Calculated properties

## Pd₃Zn (No. 166)
r2SCAN results
theoretical band gap: 0.0 eV

## CuAgSn₈ (No. 21)
PBEsol results
theoretical band gap: 0.0 eV

## Mg₂CoPtSb₂ (No. 115)
PBEsol results
theoretical band gap: 0.0 eV

## RhPt (No. 141)
HSE06 results
theoretical band gap: 0.0 eV

## Zn₃V₂O₈ (zinc orthovanadate) (No. 2)
vdW-DF-cx results
theoretical band gap: 2.6 eV
expt.: Zn3V2O8 (Cmce): band gap = 2.96 eV (powder, UV-vis absorption edge with integrating sphere)

## Be₂CuInS₄ (No. 121)
M06-SX results
theoretical band gap: 3.2 eV

## Zn₂Si (No. 71)
HISS results
theoretical band gap: 0.0 eV

## RbBe₄As₃ (No. 123)
GAM results
theoretical band gap: 0.3 eV

## BaAuO2 (C2/m)
HSE06 results
theoretical band gap: 2.8 eV

## zinc-blende beryllium telluride, +0.5% biaxial strain in the (111) plane
TM results
theoretical band gap: 1.9 eV
expt.: unstrained BeTe (F-43m): band gap = 2.8 eV

## ordered In₀.₇₅Al₀.₂₅As (No. 160), +2.4% uniaxial strain along [11-20]
HSE12s results
theoretical band gap: 0.8 eV

## Al₇PAs₄Sb₂ (No. 160), on the lattice of Ga7PAs4Sb2
r²SCAN0+SOC results
theoretical band gap: 1.7 eV

## Li₃PSe₄ (lithium tetraselenophosphate) (No. 215)
DD-r²SCANH results
theoretical band gap: 4.4 eV

## LiVOsSi (No. 216)
PBE0 results
theoretical band gap: 1.6 eV

## TaRuAs (No. 216)
LDA results
theoretical band gap: 0.5 eV

## ordered In₀.₅Ga₀.₅As (No. 122)
HSE06 results
theoretical band gap: 0.7 eV
expt.: In0.5Ga0.5As (alloy, F-43m): band gap = 0.72 eV (polycrystal, 300 K, direct, n = 5e16 to 2.5e18 cm-3, photoconductivity)

## Na₂Te₅ (No. 12)
MS2 results
theoretical band gap: 0.1 eV

## ordered W₀.₇₅Mo₀.₂₅S₀.₅Se₁.₅ (No. 156), -0.75% biaxial strain in the (0001) plane
HISS results
theoretical band gap: 1.1 eV

## Ge₂TiNbO₆ (No. 146)
HSE06 results
remark: doubtful: a missing or small moment may come from starting with too little spin, or none
theoretical band gap: 0.0 eV

## LiCuGa₂Se₂S₂ (No. 5), +2.4% biaxial strain in the (010) plane
GLLB-SC results
theoretical band gap: 2.6 eV

## Na8SeS3 (Pm-3m)
PBEsol results
theoretical band gap: 2.3 eV

## AgHg₂GaTe₄ (No. 121), +1.2% biaxial strain in the (001) plane
HSE06 results
theoretical band gap: 0.5 eV

## AuBiS2 (R-3m)
r2SCAN results
theoretical band gap: 0.9 eV

## LuAsO₄ (lutetium arsenate) (No. 125)
PBEsol results
theoretical band gap: 3.2 eV

## FePd₂Pt (No. 69)
HSE06 results
theoretical band gap: 0.0 eV

## WTiSi2 (P4mm), on the lattice of WMoSi2
PBEsol results
theoretical band gap: 0.0 eV

## Ba₄SrAu₂S₇O (No. 8)
GW (G₀W₀@r²SCAN) results
theoretical band gap: 1.6 eV

## K₂NiF₆ (potassium hexafluoronickelate(IV)) (No. 225)
DD-RSH-CAM results
theoretical band gap: 8.3 eV

## HfNbCN (Pmma)
HISS results
theoretical band gap: 0.0 eV

## La4SeO (Cm)
HSE03 results
theoretical band gap: 0.0 eV

## ordered TiW₀.₅Mo₀.₅SSe₃ (No. 25)
HSE06+D3(BJ) results
theoretical band gap: 0.0 eV

## InGa₂P₂As (No. 119)
GW (G₀W₀@r²SCAN) results
theoretical band gap: 1.7 eV